formula & symmetry & system & functional & remark & cell volume per atom [A^3/atom] & observed \\
\hline
SnGeSi4C4 & Cm & at 12 GPa & DFT (r2SCAN) & - & 12.3 & - \\
AgCo4 & I4/m & - & EAM (force field) & - & 12.6 & - \\
PbCuLiK2O4 & Cm & - & DFT (PBEsol) & - & 14.4 & - \\
CsCl-type HfRh & - & - & TM & - & 17.0 & volume = 16.80 Å³/atom (diffraction) \\
Ag2ScAsS4 & P2/m & - & DFT (PBEsol) & - & 18.3 & - \\
ScAgIn2 & Fm-3m & - & WC & - & 20.6 & - \\
V2NbTaO6 & R3 & spin polarisation off & DFT (PBEsol) & - & 10.4 & - \\
InCu3 & Pmmn & - & MACE-MPA-0 (machine-learned potential) & - & 14.4 & - \\
In4N3P & Pm & - & PET-MAD-S 1.6 (machine-learned potential) & - & 17.7 & - \\
SnZr3 & P63/mmc & - & r2SCAN+rVV10 & - & 22.1 & SnZr3 (Pm-3n): volume = 22.31 Å³/atom (diffraction) \\
MnCo3Pd & Imm2 & -1.2% biaxial strain in the (010) plane & DFT (PBEsol) & doubtful & 11.1 & - \\
AlOsKH6 & P312 & - & hybrid DFT (HSE06) & - & 11.5 & - \\
CH8N4O4S & P-1 & - & MACE-MPA-0+D3(BJ) (machine-learned potential) & - & 9.6 & - \\
TaFeGa5 & P4/mmm & - & PET-OMat-S (machine-learned potential) & - & 15.7 & - \\
Ga5InAg & P4/mmm & under biaxial strain of -1.2% in the (110) plane & HSEsol+SOC & - & 19.4 & - \\
Cd2TeCl2 & P-3m1 & - & r2SCAN+rVV10 & - & 26.2 & - \\
U2N3 & P-3m1 & - & OFR2 & - & 13.4 & volume = 13.82 Å³/atom (diffraction) \\
NiCe & Cmcm & - & MACE-MPA-0 (machine-learned potential) & doubtful: it relaxed to a cell whose proportions differ from the given one's by over 8% & 20.5 & - \\
Re2Ti2S7Te & Pm & - & rVV10 & - & 19.7 & - \\
Ru2PdNiSiGe3 & Pm & - & DFT (PBEsol) & - & 14.2 & - \\
Zn2PbNa2S4 & C2/m & - & SevenNet-l3i5 (machine-learned potential) & - & 24.4 & - \\
CdCa & Fd-3m & - & DFT (r2SCAN) & - & 25.4 & - \\
rock-salt CsF & Fm-3m & - & DFT (LDA) & - & 24.6 & volume = 27.11 Å³/atom (diffraction) \\
C14H6Br2O2 & P-1 & at 4 GPa & HSE06+D3(BJ) & - & 9.8 & C14H6Br2O2 (P-1) at ambient pressure: volume = 11.91 Å³/atom (100 K, diffraction) \\
SnFBr & P21/m & - & r2SCAN+rVV10 & - & 25.3 & - \\
CeRu2As2 & I4/mmm & +1% biaxial strain in the (001) plane & DFT (PBEsol) & - & 17.7 & - \\
RuMn3Y2Si4 & P-4m2 & - & HISS & doubtful & 17.3 & - \\
Sc5Bi4Se & Immm & - & DFT (r2SCAN) & - & 25.9 & - \\
Al4CuNi5 & P4/mmm & - & BEEF-vdW & - & 12.1 & - \\
MoNa2F6 & P-31m & under biaxial strain of -0.75% in the (10-10) plane & DFT (r2SCAN) & - & 13.2 & - \\
Zn3SeTe2 & C222 & under biaxial strain of +0.75% in the (001) plane & Stillinger-Weber (force field) & doubtful: it relaxed to a cell whose proportions differ from the given one's by over 8% & 25.0 & - \\
Ga3VO7 & R3m & - & DFT (r2SCAN) & - & 12.0 & - \\